Calculated properties

1. Ta3N5 (tantalum nitride) [Cmcm]: PBE+D3 calculated direct band gap 1.49 eV
2. Be [P63/mmc]: DFT-LDA mean atomic volume 8 A^3/atom; vs experiment: volume 8.11 Å³/atom (diffraction)
3. rocksalt LiBr: GGA-PBEsol cell parameter a 5.413 Å; vs experiment: a = 5.501 Å (NaCl structure, 299 K)
4. zircon (ZrSiO4): r²SCAN ion-clamped dielectric constant 3.87; vs experiment: electronic permittivity 3.84 (zircon, above 10^12 Hz)